AsTeI (No. 156) by r2SCAN+rVV10 -> computed band gap E_g 1.17 eV
cobalt(II) sulfide (No. 129) by GGA-PBEsol -> computed band gap E_g 0.00 eV
Zn(OH)2 (P-3m1) by HSE -> computed band gap E_g 4.49 eV
NaBeSb (No. 194) by HSE -> computed band gap E_g 1.45 eV
ErSc3O6 (No. 24) by HSE (remark: 4f levels left out) -> computed band gap E_g 5.80 eV
Y2Ti3MoO12 (No. 14) by HSE -> computed band gap E_g 3.74 eV
Co3Ge2Si (No. 189) by r²SCAN -> computed band gap E_g 0.00 eV
RbTaB2O6 (No. 31) by HSE -> computed band gap E_g 5.16 eV
Na3(BF4)F2 (No. 11) by HSE -> computed band gap E_g 8.20 eV
MoO3·2H2O (No. 4) by HSE -> computed band gap E_g 3.52 eV
rubidium metaarsenite (No. 82) by HSE -> computed band gap E_g 4.62 eV
LaRh2Si2N (No. 139) by r²SCAN -> computed band gap E_g 0.00 eV
KAgI2 (Cmc21) by HSE -> computed band gap E_g 3.27 eV
Sc4O4(OH)3F (No. 6) by r²SCAN -> computed band gap E_g 5.13 eV
CsAuI2Br (No. 139) by HSE -> computed band gap E_g 0.76 eV
CsRbBr5Cl (Pmn21), no spin by r2SCAN+rVV10 -> computed band gap E_g 2.50 eV
mercury(II) bromide iodide (No. 36) by HSE06+D3 -> computed band gap E_g 3.03 eV [measured: HgIBr (alloy, Cmc21): band gap = 2.7 eV (approximate absorption edge from UV-vis diffuse reflectance)]
Ta2Ir3ZnSb3 (No. 44) by HSE -> computed band gap E_g 0.68 eV
AgI2 (No. 14) by HSE -> computed band gap E_g 1.57 eV
KNbO3 (R-3) by HSE -> computed band gap E_g 5.56 eV
CsLuS2 (P63/mmc) by HSE -> computed band gap E_g 3.09 eV
La2ThIn (No. 123) by GGA-PBEsol -> computed band gap E_g 0.00 eV
KNaSe3 (No. 36) by GGA-PBE -> computed band gap E_g 0.36 eV
CsScI4 (No. 82) by HSE -> computed band gap E_g 3.93 eV